Calculated properties

ordered Ga1.5Al0.5O3 in Cm, uniaxial strain ε = +3.6% along [100] by GFN1-xTB (tight binding) => E_strained − E_unstrained 4.748 meV atom⁻¹, tension-positive uniaxial stress 3.725 GPa
HgZnS2 in P63mc by r²SCAN (remark: without LO-TO splitting) => highest-frequency Γ mode without LO–TO splitting 333 cm^-1
ordered SnS1.5Te0.5 in P3m1 by PBE+D3(BJ) => unit-cell parameter a 3.747 Å, length of lattice vector c 24.20 Å, crystal density 5.206 g/cm^3, mean nearest-neighbour (NN) spacing 2.660 Å, shortest Sn–X distance (X in the first shell) 2.600 Å, longest Sn–neighbour distance in the first coordination sphere 2.927 Å
WHfN2 in P4/mmm by PBE => D(E) averaged from about 0.2 eV below to about 0.2 eV above EF 0.544 states/eV per atom, Fermi-surface average of vF 6.135 10⁵ m/s
Al4In2NSb5 in P3m1, at 3 GPa by PBEsol => V/N 26.2 Å^3/atom
Ba3SnTi2O9 in P4/mmm, on the lattice of Pb3SnTi2O9 by PBE => mean nearest-neighbour (NN) spacing 2.152 Å, average distance from the Ba site to its 12 nearest neighbors 2.844 Å
Ga2Al2N3As in Cm, +2% biaxial strain in the (010) plane by PET-MAD-S 1.6 (machine-learned potential) => V/N 13.6 Å^3/atom
VSSe, atomically thin sheet by PBEsol => D(E) averaged from about 0.2 eV below to about 0.2 eV above EF 0.696 states/eV per atom, electron spin polarization in an energy window around EF -4.48 %, max. atomic spin moment ms 0.331 μB
SnSiO4 in Cc, +2.4% uniaxial strain along [010], other dimensions held by r²SCAN => calculated direct band gap 3.827 eV
NaCs3BrICl2 in P4/mmm by PBEsol => formation enthalpy -1.76 eV/atom
SnZrSr2O6 in I4/m, uniaxial strain ε = +1.6% along [001] by PBEsol => V/N 13.6 Å^3/atom
In3P2As in P3m1 by r²SCAN => calculated direct band gap 0.611 eV
ordered Si0.5Ge0.5 in Imm2, -1% (001) biaxial strain by GFN1-xTB (tight binding) => V/N 24.0 Å^3/atom
ordered PbS0.5Se0.5 in P4/mmm, uniaxial strain ε = +1% along [001] by MACE-MPA-0 (machine-learned potential) => wavenumber of the lowest-lying optical phonon at the Brillouin zone centre (negative if imaginary) -54.83 cm^-1
NiCl2, sheet by PBEsol => unit-cell parameter a 3.415 Å, mean nearest-neighbour (NN) spacing 2.357 Å, separation of the outermost nuclei along the surface normal 2.581 Å, shortest Ni–X distance (X in the first shell) 2.357 Å, longest Ni–neighbour distance in the first coordination sphere 2.357 Å
Li3N in P6/mmm, +1% biaxial strain in the (0001) plane by r²SCAN => V/N 11.1 Å^3/atom [measured: unstrained Li3N (P6/mmm): volume = 11.36 Å³/atom (diffraction)]
Ga4As in P-43m by PBE => D(E) averaged from about 0.2 eV below to about 0.2 eV above EF 0.381 states/eV per atom
Re7CrGe14 in Cm by PBE => formation enthalpy 0.03 eV/atom
MgPbSe2 in R3m by LDA => hole eff. mass (directional harmonic avg.) 0.774 m0
MoSSe, atomically thin sheet, +3% in-plane biaxial strain by r²SCAN => mean nearest-neighbour (NN) spacing 2.467 Å, separation of the outermost nuclei along the surface normal 3.313 Å, shortest Se–X distance (X in the first shell) 2.543 Å, longest Se–neighbour distance in the first coordination sphere 2.561 Å
HgAs2O6 in P-31m by PBE+D4 (remark: without LO-TO splitting) => highest-frequency Γ mode without LO–TO splitting 691 cm^-1
ordered Sn0.1Si0.4Ge0.5 in R3m, -1% (0001) biaxial strain by PBEsol => V/N 22.2 Å^3/atom
SnNbBa2O6 in P4/mmm by SevenNet-0 (machine-learned potential) => V/N 14.8 Å^3/atom
HgSnS3 in R-3 by PBE+D3(BJ) => V/N 22.6 Å^3/atom